We ran DFT (PBE) on trigonal tellurium ((0001) plane strained biaxially by -2%) and found that its volume is 34 Å³/atom. As measured, unstrained Te (P3121) has a volume of 33.99 Å³/atom (diffraction).
When orthorhombic Al3As2Sb (space group C222, no. 21) is calculated with PET-OMat-S+D3(BJ) (machine-learned potential), the volume is 25 Å³/atom.
When tetragonal La3Ge2N3O4 (space group I-4m2, no. 119) is calculated with DFT (PBEsol), the volume is 13 Å³/atom.
When wurtzite CdTe (space group P63mc) is calculated with DFT (PBE), the volume is 36 Å³/atom. When CdTe (F-43m) is measured, the volume is 34.01 Å³/atom (diffraction).
When monoclinic NbW2Mo (space group Pm, no. 6) is calculated with DFT (PBEsol), the volume is 16 Å³/atom.
We ran PBE+D3(BJ) on Ga2AlAs3 (space group P3m1) and found that its volume is 23 Å³/atom.
We ran DFT (PBEsol) on Sc2MgSnO6 (space group P-6m2) and found that its volume is 12 Å³/atom.
When monoclinic Ta3Hf2MnSb2 (space group Pm, no. 6) is calculated with DFT (PBE), the volume is 19 Å³/atom.
When monoclinic Cu3In2AlO6 (space group C2/m, no. 12) (ε_[100] = +2%, uniaxial) is calculated with DFT (PBEsol), the volume is 12 Å³/atom.
When trigonal Mg8S4Se3Te (space group P3m1, no. 156) ((0001) plane strained biaxially by +1.5%) is calculated with DFT (PBE), the volume is 26 Å³/atom.
When orthorhombic Cs2CdSnBr5Cl (space group Amm2, no. 38) is calculated with PBE+D3, the volume is 36 Å³/atom.
We ran MACE-MPA-0 (machine-learned potential) on α-cristobalite GeO2 (space group P41212) and found that its volume is 16 Å³/atom. Experiment gives GeO2 (P42/mnm) a volume of 9.26 Å³/atom (diffraction).
When hexagonal Cs3FeNi2F9 (space group P63/mmc, no. 194) is calculated with PBE+U, the volume is 16 Å³/atom.
We ran EAM (force field) on FeCo2 (space group P-6m2) (at 8 GPa) and found that its volume is 11 Å³/atom.
When monoclinic Mg4TeSeS2 (space group Cm, no. 8) is calculated with revPBE, the volume is 28 Å³/atom.
We ran DFT (PBEsol) on hexagonal Co3Pd (space group P-6m2, no. 187) and found that its volume is 12 Å³/atom.
When trigonal Ga6P3As2Sb (space group P3m1, no. 156) is calculated with DFT (PBEsol), the volume is 22 Å³/atom.
We ran DFT-LDA on rhombohedral Ga7P2As5 (space group R3m, no. 160) and found that its volume is 22 Å³/atom.
We ran r²SCAN+D3(BJ) on Ga7AlP8 (space group P-4m2) and found that its volume is 20 Å³/atom.
We ran MACE-MPA-0 (machine-learned potential) on NiZnGa4 (space group C2/m) (-2.25% biaxial strain in the (001) plane) and found that its volume is 17 Å³/atom.
When hexagonal octalithium stannate (space group P63cm, no. 185) is calculated with MACE-MPA-0 (machine-learned potential), the volume is 10 Å³/atom. Experimentally, Li8SnO6 (R-3) has a volume of 8.77 Å³/atom (diffraction).
We ran Tersoff (force field) on orthorhombic ordered Si0.375Ge0.625 (space group Pmm2, no. 25) ((100) plane strained biaxially by +1.5%) and found that its volume is 22 Å³/atom.
We ran PBE+SOC on tetragonal Sn3PbSe2Te2 (space group I4/mmm, no. 139) ((001) plane strained biaxially by -1.5%) and found that its volume is 30 Å³/atom.
We ran r²SCAN+rVV10 on tetragonal TiCrC2 (space group P4/mmm, no. 123) (remark: doubtful) and found that its volume is 9 Å³/atom.
We ran DFT (PBE) on trigonal ordered Sb2Se0.75Te0.25 (space group P3m1, no. 156) ((0001) plane strained biaxially by -2.4%) and found that its volume is 29 Å³/atom.
We ran DFT-LDA on trigonal MnFe2 (space group P-3m1, no. 164) and found that its volume is 10 Å³/atom.
We ran MACE-MPA-0 (machine-learned potential) on Y2HfTiO7 (space group C2/m) (C2/m order with 0% unlike pairs) and found that its volume is 16 Å³/atom.
When bct indium (at a pressure of 8 GPa) is calculated with DFT (PBE), the volume is 24 Å³/atom. As measured, In (I4/mmm) at ambient pressure has a volume of 26.02 Å³/atom (diffraction).
When orthorhombic In3Sn (space group Cmmm, no. 65) ((010) plane strained biaxially by -1.5%) is calculated with PET-OMAD-S (machine-learned potential) (remark: doubtful: it relaxed to a cell whose proportions differ from the given one's by over 8%), the volume is 26 Å³/atom.
When trigonal NbSn2S3Se3 (space group P3m1, no. 156) is calculated with rev-vdW-DF2, the volume is 24 Å³/atom.
We ran DFT (PBE) on rock-salt CaS (space group Fm-3m) and found that its volume is 23 Å³/atom. When it is measured, the volume is 23.03 Å³/atom (diffraction).
When tetragonal CaMnSO2 (space group P4/mmm, no. 123) (at a pressure of 4 GPa) is calculated with MACE-MPA-0 (machine-learned potential), the volume is 14 Å³/atom.